compound & symmetry & system & functional & remark & result & experiment \\
\hline
Ca2GeO4 (dicalcium germanate) & Fd-3m, #227 & - & r²SCAN & - & density 3.98 g/cm3; E_hull (compound itself excluded from the hull) 150 meV/atom; cohesive energy of the solid 5.43 eV/atom & Ca2GeO4 (α): density = 3.62 g/cm³ \\
(021)-oriented D0a Cu3Al surface & - & - & r²SCAN & - & E_surf 1.48 J/m2 & - \\
CaPdBi & Pnma, #62 & - & r²SCAN & - & density 8.14 g/cm3; E_hull (compound itself excluded from the hull) -55 meV/atom; cohesive energy of the solid 3.64 eV/atom; DOS at the Fermi level 0.49 per eV per atom & - \\
NaGdI4 & P2/m & - & PBEsol ΔSCF & - & Stokes shift of the Ce³⁺ emission 0.27 eV & - \\
Li2Y2Ge3 & Cmcm, #63 & - & r²SCAN & - & bulk modulus K 70 GPa & - \\
ScTiW2 & Fm-3m & (100) surface & r²SCAN & perhaps lowered by a distortion & E_surf 1.47 J/m2 & - \\
CdInO(OH)2F & Cm & - & r2SCAN+rVV10 & - & magnetic moment per atom 0.00 μB/atom & - \\
Gd2O3 (gadolinium sesquioxide) & Ia-3, #206 & - & HSE06 & - & calculated direct band gap 5.18 eV; calculated band gap in the presence of spin-orbit coupling 5.12 eV & band gap = 5.2 eV; Gd2O3 (C2/m): optical gap = 5.1 eV (roughly, at an unstated temperature, by electron energy-loss spectroscopy, on a thinned polycrystal) \\
ScGa3N4 & Cmc21, #36 & - & HSE06 & - & magnetic moment per atom 0.00 μB/atom & - \\
Ta3MoS8 & P63/mmc, #194 & - & r2SCAN+rVV10 & the magnetic order is undecided & magnetic moment per atom 0.08 μB/atom & - \\
(30-31)-oriented Ti6ZnAl surface & P-6m2, #187 & - & r²SCAN & - & E_surf 1.96 J/m2 & - \\
Rb5K2Ag8V5O20 & C2, #5 & - & r2SCAN+rVV10 & - & magnetic moment per atom 0.00 μB/atom & - \\